* tetragonal BaO2, under uniaxial strain of +1.5% in the [110] direction: GGA-PBE V/N 17.1 Å³/atom; vs experiment: unstrained BaO2 (I4/mmm): volume = 16.52 Å³/atom (diffraction)